Calculated properties

Formula & Symmetry & Case & Functional & Result & experiment \\
\hline
Zr$_2$Ga & I4/mcm & - & DFT-LDA & average volume per atom 19.2 Å³/atom & volume 20.39 Å³/atom (diffraction) \\
ferroelectric NaNO$_2$ & - & under biaxial strain of +1% in the (010) plane & HSE06@PBE & theoretical energy band gap 4.35 eV & unstrained NaNO2 (Imm2): optical gap 3.14 eV (293 K) \\